Simulation summary

PET-OMAD-S (machine-learned potential) predicts that Ti4CN3 [R-3m, No. 166] (+1.5% biaxial strain in the (0001) plane) has a volume of 9.6 Å³/atom.
DFT (PBEsol) gives Hf3GeO8 [P-4m2] a volume of 10.7 Å³/atom.
DFT-LDA predicts that Fe [I4/mmm] (remark: doubtful) has a volume of 9.6 Å³/atom. Experimentally, Fe (Im-3m) has a volume of 11.78 Å³/atom (diffraction).
PET-OMat-S (machine-learned potential) predicts that ordered Hf0.25Ti0.75Si0.75Ge0.25 [Pm, No. 6] has a volume of 15.8 Å³/atom.
r2SCAN meta-GGA predicts that rock-salt PbTe [Fm-3m] has a volume of 34.9 Å³/atom. In the lab, it shows a volume of 33.36 Å³/atom (120 K, diffraction).
PBE+D3(BJ) predicts that KF (potassium fluoride) [Fm-3m, No. 225] (+0.5% uniaxial strain along [111]) has a volume of 19.2 Å³/atom. In the lab, unstrained KF (Fm-3m) shows a volume of 19.11 Å³/atom (diffraction).
MACE-MPA-0 (machine-learned potential) predicts that ordered Hg0.5Cd0.5Se [P3m1, No. 156] (at 3 GPa) has a volume of 28.7 Å³/atom.
r2SCAN meta-GGA gives Pb7S6Se [C2/m] (-1% uniaxial strain along [001]) a volume of 27.0 Å³/atom.
r2SCAN meta-GGA predicts that Ge3Sb2S3Te3 [Cm, No. 8] (+0.75% biaxial strain in the (100) plane) has a volume of 28.7 Å³/atom.
r2SCAN meta-GGA predicts that L12 FePd3 [Pm-3m, No. 221] has a volume of 14.4 Å³/atom.
rVV10 predicts that GeBiSbS4 [R3m, No. 160] has a volume of 24.8 Å³/atom.
optB88-vdW predicts that rock-salt aluminum antimonide has a volume of 24.8 Å³/atom. Experiment gives AlSb (F-43m) a volume of 28.86 Å³/atom (diffraction).
PBE+D3(BJ) predicts that TlSbO2 [P4mm, No. 99] (-2.25% biaxial strain in the (001) plane) has a volume of 18.3 Å³/atom.
DFT (PBEsol) gives Si3GeSn2 [Imm2, No. 44] (-2% uniaxial strain along [010]) a volume of 24.6 Å³/atom.
SevenNet-l3i5 (machine-learned potential) gives cubic perovskite NdNiO3 (at 3 GPa) a volume of 11.0 Å³/atom. When NdNiO3 (Pnma) at ambient pressure is measured, the volume is 11.03 Å³/atom (diffraction).
SevenNet-l3i5 (machine-learned potential) gives alpha-NaVO2 (remark: not the ground state) a volume of 11.1 Å³/atom.
DFT (PBEsol) gives TmCo3Ag2 [P6/mmm, No. 191] a volume of 15.6 Å³/atom.
PET-OMAD-S (machine-learned potential) predicts that ZnY2Se4 [I-42m, No. 121] has a volume of 25.5 Å³/atom.
PET-OMat-S (machine-learned potential) gives Hf4Nb [P-3m1, No. 164] a volume of 21.8 Å³/atom.
PET-OMAD-S (machine-learned potential) gives 8H-silicon carbide (+2% biaxial strain in the (0001) plane) a volume of 10.7 Å³/atom. When unstrained SiC (8-layer polytype, P63mc) is measured, the volume is 10.34 Å³/atom (diffraction).
PBE+D3(BJ) gives SrPbPI [Pmm2, No. 25] a volume of 43.3 Å³/atom.
r2SCAN meta-GGA predicts that ScPb2BiO6 [Pmm2, No. 25] has a volume of 14.6 Å³/atom.
PET-OMat-S (machine-learned potential) gives ZrTi2N3 [P-3m1, No. 164] (at 2.5 GPa) a volume of 10.4 Å³/atom.
SevenNet-l3i5 (machine-learned potential) gives TiHfCN [P4/mmm, No. 123] a volume of 11.2 Å³/atom.
CHGNet 0.3.0 (machine-learned potential) predicts that Hf2TiN3 [P-3m1, No. 164] (-3% biaxial strain in the (0001) plane) has a volume of 10.8 Å³/atom.
PET-OMAD-S+D3(BJ) (machine-learned potential) gives BiNbC2 [P63mc, No. 186] (remark: doubtful: it relaxed to a cell whose proportions differ from the given one's by over 8%) a volume of 17.3 Å³/atom.
PW91 gives wurtzite InN [P63mc] (+0.5% biaxial strain in the (11-20) plane) a volume of 16.5 Å³/atom. Experiment gives unstrained InN (P63mc) a volume of 15.39 Å³/atom (diffraction).
DFT (PBEsol) gives YNi2B2C (yttrium nickel borocarbide) [I4/mmm, No. 139] (-1% uniaxial strain along [001]) a volume of 10.5 Å³/atom.
PET-OMat-S (machine-learned potential) predicts that Li2AlGa2As [P3m1, No. 156] (+1.5% biaxial strain in the (10-10) plane) has a volume of 18.7 Å³/atom.
MACE-MPA-0 (machine-learned potential) predicts that ordered Ba0.75Sr0.25SnO3 [Pmm2, No. 25] has a volume of 14.4 Å³/atom.
DFT-LDA predicts that Pb3Si3C2 [P3m1, No. 156] has a volume of 18.1 Å³/atom.
PET-OMat-S (machine-learned potential) gives TaSbO5 [I4mm] (at 4.5 GPa) a volume of 18.1 Å³/atom.